Comparing methods with experiment: lattice thermal conductivity at 300 K

kochkarite (PbBi4Te7)
- experiment: 1.71 W/(m K) (thermal conductivity, in the basal plane, 295 K, less the electrons' part, phonon part of the measured thermal conductivity)
- experiment: 0.52 W/(m K) (thermal conductivity, along c, 295 K, less the electrons' part, phonon part of the measured thermal conductivity)
- calculated, Boltzmann equation in r²SCAN+rVV10: 1.2 W/(m K)

GaAs (F-43m)
- experiment: 44 W/(m K) (thermal conductivity, zincblende, 298 K)
- experiment: 0.46 W/(cm K), or 46 W/(m K) (thermal conductivity, 300 K)
- experiment: 0.45 W/(cm K), or 45 W/(m K) (thermal conductivity, n-type)
- experiment: 0.48 W/(cm K), or 48 W/(m K) (thermal conductivity, rounded guide value)
- calculated, Boltzmann equation in PET-MAD, on a structure that the potential relaxed and DFT didn't, by the Boltzmann equation in a learned potential: 36.52 W/(m K)

TlSe-type TlInTe2 (I4/mcm)
- experiment: 0.46 W/(m K) (thermal conductivity, 303 K, lattice part)
- experiment: 0.5 W/(m K) (thermal conductivity, 295 K)
- calculated, GGA-PBEsol: 0.483 W/(m K)

Bi2Se3 (R-3m)
- experiment: 0.024 W/(cm K), or 2.4 W/(m K) (thermal conductivity, 298 K, lattice part)
- experiment: 1.8 W/(m K) (thermal conductivity, 300 K, less the electrons' part)
- calculated, Boltzmann equation in r²SCAN+rVV10: 2.04 W/(m K)

tetragonal BiOCl (P4/nmm)
- experiment: 1.2 W/(m K) (thermal conductivity, polycrystal, in the basal plane, 295 K)
- calculated, Boltzmann equation in r²SCAN+rVV10: 3.99 W/(m K)
- calculated, Boltzmann equation in PET-MAD, on a structure that the potential relaxed and DFT didn't, by the Boltzmann equation in a learned potential: 2.85 W/(m K)
- calculated, r²SCAN+rVV10: 4 W/(m K)

xenotime-type LuPO4
- experiment: 11.97 W/(m K) (thermal conductivity, polycrystal, 98% dense, 293 K, from thermal diffusivity and specific heat)
- calculated, GGA-PBEsol: 14.39 W/(m K)
- calculated, PET-OMAD-S (machine-learned potential): 5.338 W/(m K)
- calculated, PET-MAD-S 1.6+D3(BJ) (machine-learned potential): 13.08 W/(m K)
- calculated, r²SCAN: 15.53 W/(m K)
- calculated, Boltzmann equation in r²SCAN: 15.6 W/(m K)

chalcopyrite CuGaTe2 (I-42d)
- experiment: 0.064 W/(cm K), or 6.4 W/(m K) (thermal conductivity, chalcopyrite)
- calculated, Slack's formula on r²SCAN's elastic constants: 3.8 W/(m K)
- calculated, Slack's formula on r²SCAN+rVV10's elastic constants: 3.5 W/(m K)
- calculated, GGA-PBEsol: 13.11 W/(m K)
- calculated, r²SCAN: 12.21 W/(m K)
- calculated, Boltzmann equation in the hybrid HSE06, by the Boltzmann equation in HSE06: 9.92 W/(m K)

orthorhombic GdScO3
- experiment: 3.5 W/(m K) (thermal conductivity, 350 K, 3-omega)
- calculated, r²SCAN: 4 W/(m K)